Calculated properties

triclinic ordered In0.5Ga0.5Al2ScO6 [P-1, no. 2] was studied in GGA-PBE, where its bulk elastic modulus equals 140 GPa. orthorhombic Mg2Cd3ZnTe6 [C222, no. 21] was studied in PET-OMat-S (machine-learned potential), where its bulk elastic modulus equals 36 GPa. Within RPBE, cubic gold (Au) [Fm-3m, no. 225] is found to have a bulk elastic modulus of 122 GPa. In the lab, it shows a bulk modulus of 180 GPa (fcc). Within PET-MAD-S 1.6 (machine-learned potential), trigonal InAl2P2As [P3m1, no. 156] is found to have a bulk elastic modulus of 70 GPa. Within MACE-MPA-0+D3(BJ) (machine-learned potential), monoclinic ZrSnS4 [P2/m, no. 10] is found to have a bulk elastic modulus of 47 GPa. Within MACE-MPA-0+D3(BJ) (machine-learned potential), tetragonal ordered InP0.8As0.2 [I-4m2, no. 119] is found to have a bulk elastic modulus of 70 GPa. cubic ordered Ba0.5Sr0.5Zr0.5Ti0.5O3 [F-43m, no. 216] was studied in MACE-MPA-0+D3(BJ) (machine-learned potential), where its bulk elastic modulus equals 164 GPa. orthorhombic ordered Cd0.2Hg0.8Se0.8Te0.2 [Imm2, no. 44] was studied in Stillinger-Weber (force field), where its bulk elastic modulus equals 49 GPa. Within GGA-PBE, rock-salt hafnium mononitride is found to have a bulk elastic modulus of 265 GPa. Experiment gives it a bulk modulus of 260 GPa. orthorhombic HfNiSi2 [Pmn21, no. 31] was studied in SevenNet-l3i5 (machine-learned potential), where its bulk elastic modulus equals 151 GPa. trigonal ScTiN2 [P3m1, no. 156] was studied in PET-OMAD-S (machine-learned potential), where its bulk elastic modulus equals 232 GPa. Within GGA-PBE, triclinic ordered YTa0.5Nb0.5O4 [P1, no. 1] is found to have a bulk elastic modulus of 145 GPa. orthorhombic W3Mo2Ru [Amm2, no. 38] was studied in MACE-MPA-0 (machine-learned potential), where its bulk elastic modulus equals 287 GPa. cubic tantalum monocarbide was studied in GGA-PBEsol, where its bulk elastic modulus equals 346 GPa. Experiment gives TaC (Fm-3m) a bulk modulus of 283 GPa (rock salt, single crystal, from measured single-crystal elastic constants). rhombohedral ordered MgGe0.5Si0.5O3 [R3, no. 146] was studied in rigid-ion Morse (force field), where its bulk elastic modulus equals 194 GPa. Within PET-OMat-S (machine-learned potential), orthorhombic TiPtSi2 [Pmn21, no. 31] is found to have a bulk elastic modulus of 161 GPa. hexagonal Mo3CrN4 [P-6m2, no. 187] was studied in PET-OMat-S (machine-learned potential), where its bulk elastic modulus equals 321 GPa. diamond cubic silicon [Fd-3m, no. 227] was studied in PET-OMAD-S (machine-learned potential), where its bulk elastic modulus equals 88 GPa. Experiment gives it a bulk modulus of 97.8 GPa (single crystal, 293 K, from single-crystal elastic constants). Within r²SCAN, monoclinic ordered BaI1.25Cl0.75 [Pm, no. 6] is found to have a bulk elastic modulus of 24 GPa. monoclinic ordered In0.6Al0.4P0.4As0.6 [Cm, no. 8] was studied in SevenNet-l3i5 (machine-learned potential), where its bulk elastic modulus equals 59 GPa. Within PET-OMAD-S (machine-learned potential), c-boron phosphide is found to have a bulk elastic modulus of 159 GPa. Experimentally, it has a bulk modulus of 173 GPa (zinc blende, elastic measurements). rhombohedral ordered PbSe0.8Te0.2 [R-3m, no. 166] was studied in GGA-PBEsol, where its bulk elastic modulus equals 52 GPa. Zn4Se3Te [P3m1] was studied in GGA-PBEsol, where its bulk elastic modulus equals 60 GPa. tetragonal Li2In5Ag [I4/mmm, no. 139] was studied in PET-OMat-S (machine-learned potential), where its bulk elastic modulus equals 39 GPa. rhombohedral ordered SnZr0.5Ti0.5O3 [R3m, no. 160] was studied in r2SCAN+rVV10, where its bulk elastic modulus equals 127 GPa. tetragonal ordered In0.5Al0.125Ga0.375Sb [I-4m2, no. 119] was studied in PET-MAD-S 1.6+D3(BJ) (machine-learned potential), where its bulk elastic modulus equals 47 GPa. cubic ordered Mg0.5Zn0.5Al2O4 [F-43m, no. 216] was studied in GGA-PBEsol, where its bulk elastic modulus equals 197 GPa. trigonal AuCuSn2 [P-3m1, no. 164] was studied in GGA-PBEsol, where its bulk elastic modulus equals 93 GPa. Within SevenNet-l3i5 (machine-learned potential), orthorhombic RuNiGe2 [Pmn21, no. 31] is found to have a bulk elastic modulus of 161 GPa. tetragonal ordered CdTe0.5S0.5 [P-4m2, no. 115] was studied in GGA-PBEsol, where its bulk elastic modulus equals 50 GPa. Within GGA-PBE, In3Ga2PAs4 [Imm2] is found to have a bulk elastic modulus of 55 GPa. Within r²SCAN, orthorhombic Hg2ZnTe3 [Imm2, no. 44] is found to have a bulk elastic modulus of 43 GPa.